Within r2SCAN+rVV10, Pb3O2(SO4) (dibasic lead sulfate) (space group Cmcm) is found to have a m_e* of 0.84 m_0.
Within r2SCAN meta-GGA, intermetallic Sc2IrPtIn4 (space group Amm2) is found to have a Sc–Ir nearest-neighbor distance of 2.70 Å, an Ir–In nearest-neighbor distance of 2.76 Å, a Sc–Pt nearest-neighbor distance of 2.77 Å and a Pt–In nearest-neighbor distance of 2.78 Å.
strontium niobium sulfide (SrNb3S6) (space group P63/mcm) was studied in r2SCAN meta-GGA, where its average QTAIM charge of Sr equals 1.58 e, its average QTAIM charge of Nb equals 1.62 e and its average QTAIM charge of S equals -1.07 e.
intermetallic Ni3Cu (space group C2/m) was studied in r2SCAN meta-GGA, where its average volume per atom equals 10.7 Å³ per atom.
Within r2SCAN meta-GGA, AgBi2PtO6 (space group R3) is found to have an electronic density of states at the Fermi level N(E_F) of 0.44 per eV per atom.
palladium platinum bismuth antimonide (PdPt7Bi2Sb2) (space group I4/mmm) was studied in r2SCAN meta-GGA, where its ΔE_f equals -0.25 eV per atom.
tantalum tungsten silicide (TaW4Si10) (space group I4/mmm) was studied in r2SCAN meta-GGA, where its Im ε_inter at ħω = 0.5 eV equals 12, its Im ε_inter at ħω = 0.75 eV equals 9.1, its Im ε_inter at ħω = 1 eV equals 11, its Im ε_inter at ħω = 1.25 eV equals 8.1, its Im ε_inter at ħω = 1.5 eV equals 7.6 and its Im ε_inter at ħω = 2 eV equals 9.1.
HfFeGe2 (space group P4/nmm) was studied in r2SCAN meta-GGA, where its Hf 5d PDOS at E_F (states/eV/Hf atom) equals 0.50, its Fe 3d PDOS at E_F (states/eV/Fe atom) equals 0.50, its Ge 4s PDOS at E_F (states/eV/Ge atom) equals 0.015 and its Ge 4p PDOS at E_F (states/eV/Ge atom) equals 0.21.
Within r2SCAN meta-GGA, intermetallic BaAu11In (space group C2/m) is found to have an electronic density of states at the Fermi level N(E_F) of 0.28 per eV per atom.
C16H22Br2N2 (space group P-1) was studied in r2SCAN+rVV10, where its average volume per atom equals 9.3 Å³ per atom. In the lab, it shows a volume of 9.96 Å³/atom (298 K, diffraction).
Within r2SCAN meta-GGA, intermetallic YIrInGa4 (space group P4/mmm) is found to have a stiffness matrix element C11 of 185 GPa, a stiffness matrix element C12 of 45.6 GPa, a stiffness matrix element C13 of 63.9 GPa, a stiffness matrix element C33 of 173 GPa, a stiffness matrix element C44 of 43.7 GPa and a stiffness matrix element C66 of 42.6 GPa.
barium nickel molybdenum oxide (BaNiMo2O8) (space group R-3) was studied in r2SCAN+U, where its electron occupation of the 5p subshell per barium atom equals 5.9, its occupied Ba 5p band center relative to the valence band maximum equals -11.02 eV, its electron occupation of the 3d subshell per nickel atom equals 8.1, its occupied Ni 3d band center relative to the valence band maximum equals -2.07 eV, its electron occupation of the 4d subshell per molybdenum atom equals 3.4 and its occupied Mo 4d band center relative to the valence band maximum equals -3.97 eV.
C14H10N4 (space group P21/c) was studied in r2SCAN+rVV10, where its average volume per atom equals 9.7 Å³ per atom.
intermetallic ScHfRh (space group P4/nmm) was studied in r2SCAN meta-GGA, where its absolute value of eQV_zz/h at the hafnium nucleus equals 651 MHz, its frequency of the uppermost Hf NQR line equals 140 MHz, its rhodium electric field gradient (V_zz) equals -0.73 ×10²¹ V/m² and its η of the EFG at Rh equals 0.00.
Within r2SCAN+rVV10, calcium lanthanum telluride (CaLa2Te3) (space group Immm) is found to have a wavelength of the dip in reflectivity of 530 nm and a reflectance at the dip of 11 %.
Within r2SCAN + SOC, barium lanthanum cadmium oxide (BaLa2CdO5) (space group I4/mcm) is found to have a r2SCAN gap with SOC of 3.26 eV.